Calculated properties

formula, space group, system, functional, result, measured
potassium lithium gallium fluoride (K2LiGaF6), Fm-3m, temperature: 300, Boltzmann equation in PET-MAD (on a structure that the potential relaxed and DFT didn't), "MLIP-BTE ⟨κ_lat⟩ at 300 K 2.40 W m-1 K-1; MLIP-BTE lattice thermal conductivity κL in the best-conducting direction at 300 K 2.40 W m-1 K-1; smallest principal value of the MLIP-based BTE lattice thermal conductivity tensor at 300 K 2.40 W m-1 K-1; ratio of maximum to minimum directional lattice thermal conductivity at 300 K from the Boltzmann transport equation with a machine learning interatomic potential 1.00; κL,avg (300 K, isotopically pure, BTE, MLIP) 2.40 W m-1 K-1; average phonon broadening relative to mode frequency at 300 K from the BTE with a machine-learning force field 4.8 %", -
Br2H2Hf, P-4m2, -, optB86b-vdW, magnetic moment per atom 0.00 μ_B/atom, -
nickel lead bismuth sulfide (Ni3PbBiS2), R-3m, -, r²SCAN, ΔEf -0.33 eV per atom, -
strontium indium chloride (SrInCl3), Cmc21, -, r2SCAN+rVV10, calculated VBM–CBM gap 3.36 eV, -
actinium palladium silicide (AcPdSi3), I4mm, -, "phonons alone in r2SCAN, at 300 K", "electron λ_mfp (300 K, r2SCAN) 11.3 nm", -
CaBi2O4, I4/mmm, -, r²SCAN, density ρ 7.19 g/cm3; energy relative to competing phases 55 meV/atom; atomisation energy per atom 4.39 eV per atom, -
monoclinic Ba2BiO6Ta, -, -, HSE06, calculated VBM–CBM gap 3.54 eV, "Ba2BiO6Ta (R-3): band gap = 3.2 eV (film, 40 nm, optical absorption)"
thortveitite-type O7P2Zn2, -, -, HSE06, calculated smallest direct gap 6.53 eV, -
TaRhP2, P63/mmc, "wavelength: 633, thickness: 10", "r2SCAN, from the optical spectrum", Drude plasma energy ħω_p 4.21 eV, -
Al2Ge2MgO8, Cmce, -, r²SCAN, magnetic moment per atom 0.00 μ_B/atom, -
AsCTi3, Cmcm, -, r²SCAN, ΔEf -1.03 eV per atom, -
scandium zirconium gallium nitride (ScZrGaN), P63mc, -, r²SCAN, cell volume per atom 15.9 Å3/atom, -
Zr2ONI2, Pmm2, -, rev-vdW-DF2, magnetic moment per atom 0.00 μ_B/atom, -
tantalum niobium carbide (TaNbC), P3m1, -, r²SCAN, cell volume per atom 14.0 Å3/atom, -
HfBi, P4/nmm, -, PBEsol, magnetic moment per atom 0.00 μ_B/atom, -
thorium zinc carbide (ThZn2C2), P-3m1, -, r²SCAN, ΔEf 0.02 eV per atom, -